Q: What does r2SCAN meta-GGA give for C15 ZrMo2 in Fd-3m?
A: The density of states within about 0.4 eV of the Fermi energy is 0.560 states/eV per atom.

Task: estimate the r2SCAN+D3(BJ) result for tetragonal MgO$_4$Sn$_3$ in I4mm.
Answer: effective mass of electrons 0.32 m0

Q: What does DFT-LDA give for a (11$\bar{2}$0)-oriented surface of hexagonal HfN$_2$W in P$\bar{6}$m2 (film 5.8 angstroms in thickness)?
A: The E$_{surf}$ is 2.89 J/m2.

Task: estimate the PW91 result for La4HfTi3O14 in R-3m (remark: doubtful).
Answer: harmonic average of the effective mass of holes over crystal directions 0.684 m0

Q: What does DFT (PBEsol) give for a (110)-oriented surface of rock-salt MgO (film 4.5 angstroms in thickness) (remark: doubtful: it includes the strain energy of another functional's geometry)?
A: The E$_{surf}$ is 2.43 J/m2.
In experiments on MgO (Fm-3m), the mean surface energy is 1 J/m² (298 K, in vacuum or inert gas).

Q: What does r2SCAN meta-GGA give for a neutral Co vacancy in VCo2Al in Fm-3m (32-atom cell)?
A: The average outward displacement of the defect's nearest neighbors is -0.061 Å and the maximum host-atom displacement is 0.070 Å.

Task: estimate the MEAM (force field) result for a (001)-oriented surface of monoclinic CoCu$_3$ in C2/c (film 5.3 angstroms in thickness).
Answer: E$_{surf}$ 1.49 J/m2

Q: What does PET-OMat-S (machine-learned potential) give for P substituting for Se (site 1 of 4) in TaWS2Se2 in P3m1 (1 in 12) (remark: doubtful: it includes the strain energy of another functional's geometry)?
A: The substitutional energy is 1.19 eV.

Task: estimate the DFT (PBEsol) result for the point defect Sb$_\text{Ge}$ in orthorhombic GeSi$_7$ in Pmm2 (sublattice concentration 1/4).
Answer: lattice parameter a 3.874 Å, lattice constant b 7.747 Å, lattice parameter c 5.485 Å, average of the 4 shortest interatomic distances from the doping site 2.574 Å and relative change in volume per atom 1.141 %

Q: What does DFT (PBE) give for a (010)-oriented surface of orthorhombic IrNiSi$_2$ in Pmc2$_1$ (film 6.0 angstroms in thickness)?
A: The E$_{surf}$ is 2.63 J/m2.

Task: estimate the DFT (PBE) result for the (11-20) surface of SiC in P63/mmc (7.1 Å film).
Answer: work function φ 5.33 eV
Experimentally, SiC (4H, P63mc) has a work function of 4.5 eV.

Task: estimate the DFT (PBE) result for a (010)-oriented surface of monoclinic HfO$_4$Zr in P2$_1$/m (film 5.4 angstroms in thickness).
Answer: VBM depth below vacuum 5.78 eV

Task: estimate the DFT (PBE) result for rhombohedral Ba$_2$Pt$_3$Sb$_3$Sr in R32.
Answer: calculated bandgap energy 0.00 eV

Task: estimate the DFT (PBEsol) result for Sc2In in P63/mmc.
Answer: lattice parameter a 4.988 Å, lattice parameter c 6.197 Å, crystal density 5.092 g/cm³, nearest-neighbor distance averaged over all atoms 2.953 Å and shortest interatomic distance 2.880 Å
Experimentally, Sc2In (P63/mmc) has a = 5.05, c = 6.3 Å (powder).

Task: estimate the r2SCAN meta-GGA result for orthorhombic AuPtSn$_8$ in C222.
Answer: cell volume per atom 24.8 Å³ per atom

Q: What does PET-OMat-S (machine-learned potential) give for a (110)-oriented surface of cubic AgAlLi$_2$ in F$\bar{4}$3m (film 6.6 angstroms in thickness)?
A: The E$_{surf}$ is 0.82 J/m2.

Task: estimate the DFT-LDA result for monoclinic AlAs$_2$GaIn$_3$P$_3$ in Pm (remark: doubtful: it includes the strain energy of another functional's geometry).
Answer: ΔH$_{mix}$ relative to In$_4$GaP$_3$As$_2$ (R3m) and Al$_4$GaP$_3$As$_2$ (R3m) 5.836 meV/atom

Task: estimate the WC result for rhombohedral MoO$_6$Ta$_3$ in R3 (remark: doubtful: it includes the strain energy of another functional's geometry).
Answer: E$_{form}$ -2.09 eV per atom

Task: estimate the rSCAN result for a (001)-oriented surface of monoclinic Ge$_2$Si$_4$W$_3$ in C2/m (film 13.5 angstroms in thickness).
Answer: density of states within about 0.2 eV of the Fermi energy 0.416 states/eV per atom

Task: estimate the optB88-vdW result for an isolated sheet of monoclinic Mo2ReS5Se in Cm (1 monolayer) (remark: doubtful: it includes the strain energy of another functional's geometry).
Answer: E$_{form}$ -0.74 eV per atom

Q: What does r2SCAN meta-GGA give for the point defect Zr$_\text{i}^{0}$ in tetragonal O$_2$Zr (24-atom host supercell)?
A: The maximum host-atom displacement is 0.192 Å.

Q: What does HSEsol give for orthorhombic Cl$_2$Mg in Pna2$_1$?
A: The calculated bandgap energy is 6.54 eV.
When Cl2Mg (R-3m) is measured, the band gap is 9.2 eV.

Task: estimate the PBE+D3(BJ) result for an isolated sheet of rhombohedral SSbScTe$_2$ in R3m (3-layer-thick film) (remark: doubtful).
Answer: work function φ 3.19 eV

Task: estimate the DFT (PBE) result for a (100)-oriented surface of tetragonal Ge$_2$Ni$_2$Y in I4/mmm (film 6.1 angstroms in thickness).
Answer: E$_{surf}$ 1.50 J/m2

Q: What does HSE06@PBE give for monoclinic MoS$_4$Se$_2$W$_2$ in Cm?
A: The calculated bandgap energy is 1.44 eV.

Task: estimate the r2SCAN meta-GGA result for orthorhombic Al$_2$As$_2$InSb in Imm2.
Answer: cell volume per atom 26.7 Å³ per atom

Task: estimate the DFT (PBEsol) result for an isolated sheet of rhombohedral SSeW in R3m (4-layer-thick film) (remark: doubtful: the gap is so narrow that the bands may be crossed or inverted).
Answer: calculated smallest valence-to-conduction band gap at the same k-point 0.249 eV
Measurements on SSeW (alloy, P63/mmc) find an optical gap of 1.77 eV (1 layer, micro-photoluminescence peak).

Task: estimate the r2SCAN meta-GGA result for mercury at the scandium position (6-fold site) in monoclinic ScGaO3 in Cm (1 of 6 replaced).
Answer: substitutional energy 9.63 eV

Q: What does MEAM (force field) give for a (100)-oriented surface of orthorhombic CoFe$_2$ in Fmmm (film 5.6 angstroms in thickness)?
A: The E$_{surf}$ is 2.38 J/m2.

Q: What does DFT (PBEsol) give for orthorhombic LaThZn in Ima2?
A: The E$_{form}$ is -0.11 eV per atom.

Task: estimate the DFT (PBE) result for a (10$\bar{1}$0)-oriented surface of hexagonal SiSn in P6$_3$mc (7.4 Å thick hydrogen-passivated film).
Answer: VBM depth below vacuum 4.64 eV

Task: estimate the r2SCAN+rVV10 result for a neutral K vacancy in K2NiO2 in I4/mmm (under -1% of biaxial strain in the (001) plane, 25-atom cell).
Answer: total spin magnetic moment of the cell 11 μ_B and largest atomic spin magnetic moment 1.368 μ_B